At the r2SCAN+rVV10 level, Cs₂Te₂S [No. 4] shows a modulus of elasticity in shear of 8 GPa and a modulus of elasticity in tension of 20 GPa.
At the r²SCAN level, LiCaBr₃Cl₂ [No. 62] shows a modulus of elasticity in shear of 7 GPa and a modulus of elasticity in tension of 18 GPa.
According to r2SCAN+U, BeMn(BO₃)₂ [No. 148] has a modulus of elasticity in shear of 107 GPa and a modulus of elasticity in tension of 272 GPa.
At the r²SCAN level, TiNbB4 [P6/mmm] shows a modulus of elasticity in shear of 248 GPa and a modulus of elasticity in tension of 573 GPa.
According to r²SCAN, ZnPdO₂ [No. 131] has a modulus of elasticity in shear of 34 GPa and a modulus of elasticity in tension of 96 GPa.
At the r2SCAN+rVV10 level, ordered LiMgGa₀.₅Al₀.₅N₂ [No. 4] shows a modulus of elasticity in shear of 79 GPa and a modulus of elasticity in tension of 193 GPa.
At the r²SCAN level, ferroelectric orthorhombic hafnium oxide shows a modulus of elasticity in shear of 119 GPa and a modulus of elasticity in tension of 302 GPa. When HfO2 (P21/c) is measured, the shear modulus is 109.2 GPa (powder, sonic resonance at room temperature). When HfO2 (phase not stated) is measured, the Young's modulus is 220 GPa.
At the r2SCAN+rVV10 level, Ca2(O2)F2 [C2/m] shows a modulus of elasticity in shear of 46 GPa and a modulus of elasticity in tension of 120 GPa.